First-principles data

When Cr$_{3}$NbHf$_{2}$N$_{6}$ (P3m1, trigonal) (at p = 10 GPa) is calculated with PBEsol, the electronic DOS in a window of about ±0.4 eV centered on the Fermi energy is 0.428 states/eV per atom, the DOS spin polarization near E$_{F}$ is 18.63 % and the max. atomic spin moment m$_{s}$ is 2.246 μB.
We ran PBEsol on Ta2W4C3N3 (P3m1) and found that its lowest optical phonon frequency at Γ (imaginary shown as negative) is 69.57 1/cm.
We ran PET-OMat-S (machine-learned potential) on Mg$_{2}$SnSiN$_{4}$ (Aem2, orthorhombic) and found that its formation energy from the elements is -0.74 eV/atom.
We ran r²SCAN on PtNi$_{3}$Cu$_{3}$Al (R3m, rhombohedral) and found that its electronic DOS in a window of about ±0.2 eV centered on the Fermi energy is 0.551 states/eV per atom.
When 1:2 ordered perovskite barium magnesium tantalum oxide (at p = 9 GPa) is calculated with HISS (remark: doubtful), the directionally averaged hole effective mass (harmonic mean) is 1.178 mₑ.
We ran PET-OMat-S (machine-learned potential) on SrRh$_{2}$Si$_{2}$ (I4/mmm, tetragonal) and found that its V/N is 18.2 Å³ per atom.
We ran WC on Cu$_{5}$S$_{4}$Te (I-4, tetragonal) and found that its electronic DOS in a window of about ±0.2 eV centered on the Fermi energy is 0.780 states/eV per atom.
When Fe$_{2}$PtCo$_{2}$NiGa$_{2}$ (P-4m2, tetragonal) is calculated with vdW-DF-cx, the electronic DOS in a window of about ±0.2 eV centered on the Fermi energy is 0.598 states/eV per atom, the DOS spin polarization near E$_{F}$ is -49.72 % and the max. atomic spin moment m$_{s}$ is 2.751 μB.
When Fe$_{2}$Pt$_{2}$PdNi$_{2}$ (C2/m, monoclinic) (uniaxially strained by +1% along [001], zero transverse strain) is calculated with PBEsol, the calculated E$_{gap}$ is 0.00 eV.
We ran rigid-ion Morse (force field) on Mg$_{3}$MnO$_{4}$ (Pmmm, orthorhombic) (-1.6% (010) biaxial strain) and found that its V/N is 9.7 Å³ per atom.
We ran PBEsol on Y$_{6}$CoBiSb (P-6, hexagonal) (remark: doubtful: the average over energy may be far from the value at the Fermi level itself, and can even change the other way) and found that its electronic DOS in a window of about ±0.2 eV centered on the Fermi energy is 1.296 states/eV per atom.
We ran MACE-MPA-0 (machine-learned potential) on Pt$_{3}$Mg (I4/mmm, tetragonal) and found that its V/N is 15.6 Å³ per atom. In experiments on Pt3Mg (P4/mmm), the volume is 14.00 Å³/atom (diffraction).
When Hf$_{4}$TaS$_{9}$Te (P3m1, trigonal) is calculated with vdW-DF, the electronic DOS in a window of about ±0.4 eV centered on the Fermi energy is 0.245 states/eV per atom.
When Mo$_{2}$SnS$_{2}$Se$_{4}$ (P3m1, trigonal) is calculated with LDA, the V/N is 20.7 Å³ per atom.
We ran PET-OMat-S (machine-learned potential) on TiNi$_{4}$Pt$_{5}$ (P4/mmm, tetragonal) and found that its bulk modulus B$_{0}$ is 204 GPa.
We ran r²SCAN on AgNiF$_{4}$ (P2$_{1}$/c, monoclinic) (parallel spin alignment) and found that its net spin moment is 0.17 μB/atom.
When Pb$_{6}$Si$_{3}$C (R3m, rhombohedral) is calculated with PET-MAD-S 1.6 (machine-learned potential), the G$_{Hill}$ is 15.72 GPa, the Hill Young's modulus E$_{H}$ is 42.29 GPa, the C$_{11}$ is 67.34 GPa, the C$_{12}$ is 32.08 GPa, the C$_{13}$ is 37.62 GPa and the C$_{33}$ is 60.02 GPa.
We ran HSE06 on pyrochlore Bi2Sn2O7 (Fd-3m) and found that its calculated E$_{gap}$ is 3.87 eV. Measurements on Bi2Sn2O7 (phase not stated) find an optical gap of 2.75 eV (Tauc plot, hydrothermal powder, UV-vis diffuse reflectance).
When Cd$_{2}$ScBiO$_{6}$ (R3, rhombohedral) is calculated with LDA (remark: doubtful: it includes the strain energy of another functional's geometry), the formation energy from the elements is -1.91 eV/atom.
When Cu$_{2}$HgPbS$_{3}$Se (Cc, monoclinic) is calculated with PET-OMAD-S (machine-learned potential), the G$_{Hill}$ is 15.97 GPa, the Hill Young's modulus E$_{H}$ is 44.04 GPa, the maximum zone-centre vibrational frequency of the computational cell is 292.8 1/cm, the relative energy vs. Cm ordering is 3.118 meV per atom, the isotropic Poisson ratio (VRH) is 0.379 and the longitudinal sound velocity v$_{l}$ (polycrystalline) is 3.525 km s⁻¹.
When BiGa$_{2}$FeO$_{6}$ (R3, rhombohedral) is calculated with HSE06 (remark: not the ground state), the net spin moment is 0.50 μB/atom.
When Ta$_{3}$TiC$_{2}$Si$_{2}$ (P3m1, trigonal) is calculated with rMS-RPBEl, the electronic DOS in a window of about ±0.2 eV centered on the Fermi energy is 0.397 states/eV per atom.
When Cr$_{3}$Co (Pm-3n, cubic) is calculated with MS-PBEl, the V/N is 11.0 Å³ per atom.
We ran HSE06 on iridium(VI) oxide (IrO$_{3}$) (R-3c, rhombohedral) and found that its calculated E$_{gap}$ is 0.00 eV.